When a sheet of InSe (R3m) (2 layers) is calculated with PBE+D3(BJ), the calculated smallest direct gap is 1.151 eV. As measured, bulk InSe (rhombohedral, R3m) has a smallest direct gap of 1.35 eV.
We ran DFT (LDA) on a (10-10) film of WMoGe2 (about 8 Å thick) and found that its density of states within about 0.2 eV of the Fermi level is 0.717 states/eV per atom.
We ran DFT-PBE on the (11-20) surface of CdHgSTe (No. 156) (8.7 Å thick film) (remark: doubtful: it includes the strain energy of another functional's geometry) and found that its surface energy is 0.09 J/m2.
We ran DFT-r2SCAN on KRbSe3 (No. 8) (remark: doubtful: it includes the strain energy of another functional's geometry) and found that its energy of formation is -0.94 eV/atom.
We ran r2SCAN+rVV10 on the (10-10) surface of MoRuP (P-62m) (5.2 Å film) and found that its work function is 4.22 eV.
When substitutional Ga on the Al site (Ga_Al) (site 1 of 4) in Al8TaTi (No. 10) (substitution level 1/32) is calculated with PET-MAD-S 1.6 (machine-learned potential), the substitution energy is 0.16 eV.
We ran DFT-PBE on the (11-20) surface of Li2Zn (No. 160) (8.5 Å thick film) and found that its density of states within about 0.2 eV of the Fermi level is 0.461 states/eV per atom.
We ran DFT-PBEsol on substitutional Cd on the Pb site (Cd_Pb) in Au2MgPbSn2 (No. 160) (substitution level 1/4) and found that its substitution energy is -0.22 eV.
We ran PBE0@PBE on the (010) surface of GeO4Si (No. 65) (6.1 Å thick film) and found that its ionization energy is 9.72 eV.
We ran DFT-PBEsol on Ce2FeRuSi2 (No. 115) and found that its calculated band gap is 0.00 eV.
We ran DFT-r2SCAN on the (11-20) surface of B4 magnesium selenide (4.2 Å thick film) (remark: doubtful: it includes the strain energy of another functional's geometry) and found that its surface energy is 0.46 J/m2.
When aluminum nitride (No. 216) is calculated with DFT-r2SCAN, the shear modulus (Hill average) is 132.2 GPa, the Young's modulus (Hill average) is 328.0 GPa, the elastic constant C11 is 307.9 GPa, the elastic constant C12 is 161.7 GPa, the elastic constant C44 is 196.5 GPa and the Poisson's ratio (Hill average) is 0.240. Measurements on AlN (P63mc) find a shear modulus of 130 GPa (polycrystal, ultrasonic), a Young's modulus of 345 GPa (298 K) and a Poisson's ratio of 0.26.
When neutral H at an interstitial site (H_i) in Br6Cs2InLi (No. 225) (30-atom simulation cell, with respect to the elemental phases) is calculated with DFT-PBE, the defect formation energy is 1.25 eV.
We ran DFT-PBEsol on the (100) surface of zirconium titanate (No. 12) (18.2 Å thick film) and found that its surface energy is 0.93 J/m2.
We ran DFT (LDA) on a sheet of Br6PbZr (No. 149) (2-layer-thick film) and found that its electron affinity is 4.52 eV.
When Nb2O5 (Pbam) is calculated with DFT-PBE, the volume is 17.8 Å³/atom. Experiment gives Nb2O5 (C2/c) a volume of 11.91 Å³/atom (diffraction).